DFT results

## BeZnSrN2 (Fmmm)
HSE06 results
calculated Eg: 2.65 eV

## RuZrP2 (Immm)
r2SCAN+rVV10 results
calculated Eg: 0.00 eV

## Ag2SrF4 (P4/mmm)
HSE06 results
calculated Eg: 2.51 eV

## Al8GdSr3O16 (P2_1)
HSE06 results
calculated Eg: 1.01 eV

## Mg3(BO3)(CO3)(OH) (P2_1)
HSE06 results
calculated Eg: 7.07 eV

## V2TiO4 (P-3m1)
r2SCAN+U results
calculated Eg: 1.48 eV

## Ag2ZnO4 (Fd-3m)
r²SCAN results
calculated Eg: 0.00 eV

## ScAsO4 (P2/c)
DD-r2SCANH with spin-orbit coupling results
calculated Eg: 5.54 eV

## In5Cs9Si7O26 (P1)
r2SCANh results
calculated Eg: 1.97 eV

## Mn2BaSb2 (I4/mmm)
HSE06 results
calculated Eg: 0.78 eV
measured: band gap = 0.41 eV (tetragonal ThCr2Si2-type, four-probe electrical resistivity)

## VTiO2 (P6_3/mmc)
HSE06 results
calculated Eg: 1.55 eV

## D03 Co3Fe
r²SCAN results
calculated Eg: 0.00 eV

## BiMn2Te (Pnma)
r²SCAN results
calculated Eg: 0.00 eV

## Ta2ZrO7 (P2_1/c)
r2SCAN+rVV10 results
calculated Eg: 3.78 eV

## WV2O7 (P2_1/c)
r2SCAN+U+rVV10 results
calculated Eg: 0.99 eV

## AgNaXeO2 (I4_1/amd)
r²SCAN results
calculated Eg: 1.21 eV

## BaSrLaSc2AlO8 (Pc)
r²SCAN results
calculated Eg: 4.18 eV

## Fe6WO12 (R-3)
HSE06 results
calculated Eg: 3.17 eV

## TiO2 (C2/c)
HSE06 results
calculated Eg: 4.84 eV
measured: TiO2 (anatase, I41/amd): band gap = 3.18 eV

## Ti2MnSe6 (P-31m)
r2SCAN+rVV10 results
calculated Eg: 0.00 eV

## Pt3GeSe5 (P2_1/m)
r2SCAN+rVV10 results
calculated Eg: 0.00 eV

## FeAgF5 (P-1)
r2SCAN+U results
calculated Eg: 1.25 eV

## Ga8Co5 (I-43m)
LDA results
calculated Eg: 0.00 eV

## NiScRhO5 (P21/c)
HSE06 results
calculated Eg: 1.18 eV

## MgTi2Au (F-43m)
r²SCAN results
calculated Eg: 0.00 eV

## CoFeNb2 (Cm)
r²SCAN results
calculated Eg: 0.00 eV

## MnN2H4SO4 (Pccn)
HSE06 results
calculated Eg: 5.26 eV

## TiY4F16 (P2_1)
r2SCAN+rVV10 results
calculated Eg: 5.24 eV

## VSb2Se7 (P-1)
HSE06+D3 results
calculated Eg: 0.78 eV

## Cr2V2O2(BO4)(PO4) (C2)
r2SCANh results
calculated Eg: 2.39 eV

## Cd2BeO3 (Pca21)
r²SCAN results
calculated Eg: 0.00 eV

## Sc2BeSiO6 (P2_1/c)
r²SCAN results
calculated Eg: 5.13 eV